DFT results

1. Cr-Rh-Sn compound CrRh2Sn (No. 139): HSE03 volume per atom 15.2 A^3/atom
2. In2 O1 Si1 (No. 122): DFT (PBEsol) volume per atom 21.0 A^3/atom
3. L10 VPt, +3% biaxial strain in the (100) plane: vdW-DF2 volume per atom 16.2 A^3/atom; vs experiment: unstrained VPt (P4/mmm): volume 14.08 Å³/atom (diffraction)
4. wurtzite-derived Mg2PN3: DFT (PBEsol) volume per atom 10.8 A^3/atom; vs experiment: volume 10.87 Å³/atom (diffraction)
5. Cr-Fe-Pd compound CrFe4Pd (No. 216): PET-OMat-S (machine-learned potential) volume per atom 12.5 A^3/atom
6. B1 Ba1 F2 In1 O3 (No. 176): r2SCAN+D4 volume per atom 13.2 A^3/atom
7. Ga2AlBN4 (R3m): r2SCAN+SOC volume per atom 9.8 A^3/atom
8. Ag1 Ba1 Ca1 Ir1 N1 (No. 74), +0.5% biaxial strain in the (001) plane: HISS+SOC volume per atom 22.7 A^3/atom
9. Ti-Ta-Cr compound TiTaCr4 (No. 216), -2% biaxial strain in the (110) plane: r2SCAN meta-GGA volume per atom 13.2 A^3/atom
10. chromium silicide CrSi2 (No. 70), +3% biaxial strain in the (001) plane: revM06 volume per atom 11.8 A^3/atom; vs experiment: unstrained CrSi2 (P6422): volume 12.02 Å³/atom (diffraction)
11. Ge1 Se1 Sn1 Te1 (No. 11), +1% uniaxial strain along [010]: r2SCAN+rVV10 volume per atom 28.2 A^3/atom
12. cesium potassium gold antimonide CsKAuSb (No. 11), at 2 GPa: r2SCAN meta-GGA volume per atom 34.6 A^3/atom
13. Li1 S1 Se1 Y1 (No. 35): r2SCAN meta-GGA volume per atom 22.6 A^3/atom
14. tungsten niobium vanadium carbide WNb2VC4 (No. 25): DFT (PBEsol) volume per atom 10.5 A^3/atom
15. InAl3As2Sb2 (Pm): DFT (PBEsol) volume per atom 27.1 A^3/atom
16. LaCuGa2Al (I-4m2): DFT (PBEsol) volume per atom 18.7 A^3/atom
17. zinc blende AlN: PET-MAD-S 1.6 (machine-learned potential) volume per atom 10.4 A^3/atom; vs experiment: AlN (P63mc): volume 10.43 Å³/atom (diffraction)
18. VS2IBr (P-1): rVV10 volume per atom 25.3 A^3/atom
19. Zr2CS MAX phase, +1.5% biaxial strain in the (10-10) plane: DFT (PBEsol) volume per atom 15.3 A^3/atom; vs experiment: unstrained Zr2CS (P63/mmc): volume 15.12 Å³/atom (diffraction)
20. Br1 Cs3 F2 (No. 164), -1.5% biaxial strain in the (10-10) plane: DFT (PBEsol) volume per atom 31.3 A^3/atom
21. thortveitite-type Sc2Ge2O7: DFT (PBEsol) volume per atom 12.4 A^3/atom
22. Ge2 Se1 Te1 Zr2 (No. 99): r2SCAN meta-GGA volume per atom 21.4 A^3/atom
23. cesium rubidium vanadium nitride CsRbV2N4 (No. 216): HSE06 hybrid DFT volume per atom 17.5 A^3/atom
24. Rb2BiSbO4 (C2), +1.5% uniaxial strain along [100]: r2SCAN+SOC volume per atom 21.2 A^3/atom
25. Zr-Ir-Ga compound Zr3IrGa5 (No. 189): DFT (PBEsol) volume per atom 17.0 A^3/atom
26. Au1 Br2 Cl1 K4 (No. 10): revTPSS volume per atom 36.6 A^3/atom
27. vanadium iridium silicide V2Ir3Si (No. 123): SevenNet-l3i5 (machine-learned potential) volume per atom 13.8 A^3/atom
28. gold arsenide Au2As (No. 225): DFT-LDA volume per atom 19.4 A^3/atom
29. Sn2GeSi (Pmm2): BLYP volume per atom 31.0 A^3/atom
30. Co-Pd-Ni compound CoPdNi2 (No. 123): DFT (PBEsol) volume per atom 11.6 A^3/atom
31. potassium sodium gold antimonide KNa2Au3Sb2 (No. 166): HSE06 hybrid DFT volume per atom 27.1 A^3/atom
32. Nb-Ta compound Nb2Ta (No. 12): HSE06 hybrid DFT volume per atom 17.9 A^3/atom